Calculated properties

PBEsol run on chalcostibite CuS2Sb, substitutional carbon on the sulfur site (3-fold site), C doping level: 12.5% finished: computed gap between filled and empty levels = 0.000 eV
HSEsol run on HfS3Se3Sn2 [#146], ultrathin sheet, 1 monolayer finished: computed band gap = 1.1 eV
WC run on PoSe [#123] finished: volume = 30 Å³ per atom
HSE06 run on O4Sn2Ti [#135], substitutional zirconium on the tin site, 1 in every 8 substituted (remark: doubtful) finished: computed widest gap near the Fermi level = 1.149 eV [observed: undoped O4Sn2Ti (P42/mbc): band gap 1.5 eV (powder, surface photovoltage spectroscopy)]
HSE06 run on ordered HgS0.75Te0.25 [#6] finished: volume = 28 Å³ per atom
HSE06 run on Br6NaRb2Rh [#164], neutral fluorine in an interstitial position, 30-site supercell finished: computed widest gap near the Fermi level = 1.571 eV, computed gap between filled and empty levels = 0.418 eV, net spin moment of the cell = 1 μB, largest spin moment on one atom = 0.702 μB
rVV10+SOC run on INU [#129], ultrathin sheet, 1 monolayer (remark: doubtful) finished: density of states within about 0.2 eV of the Fermi level = 0.988 states/eV per atom
HSE06 run on Nb11Mo [Cmmm], (010) surface, 20.8 Å film (remark: doubtful: it includes the strain energy of another functional's geometry) finished: surface energy = 2.3 J/m²
r2SCAN+D3(BJ)-ATM run on Rh3Sn7 [#229] finished: density of states within about 0.4 eV of the Fermi level = 0.344 states/eV per atom
HSE06 run on GeS3Sc6Se2 [#12], neutral missing selenium atom, 36-site supercell finished: density of states within about 0.4 eV of the Fermi level = 0.361 states/eV per atom
LDA run on GaAl2PAs2 [Immm], (001) surface, 17.0 Å film finished: density of states within about 0.2 eV of the Fermi level = 0.422 states/eV per atom
r2SCAN+SOC run on AgInSc4Zn2 [#166], substitutional mercury on the zinc site, 1 in every 8 substituted finished: density of states within about 0.4 eV of the Fermi level = 0.755 states/eV per atom
LDA (VWN) run on Ni [#166] finished: density of states within about 0.4 eV of the Fermi level = 1.631 states/eV per atom, spin polarisation near the Fermi level = -66.04 %, largest spin moment on one atom = 0.662 μB [observed: Ni (Fm-3m): ordered moment 0.62 μB (for Ni, neutron scattering)]
PBEsol run on CoPtZn2 [#225] finished: bulk modulus = 195 GPa
PBEsol run on Ag2CoSe8Sn3 [#166], neutral missing selenium atom (next to 1 Ag and 3 Sn), 28-site supercell finished: mean outward shift of the defect site's first shell of neighbours = -0.234 Å, largest shift of a host atom = 1.149 Å
r2SCAN run on CoPdSi4 [R-3m], neutral Co vacancy, 24-atom cell finished: density of states within about 0.4 eV of the Fermi level = 0.227 states/eV per atom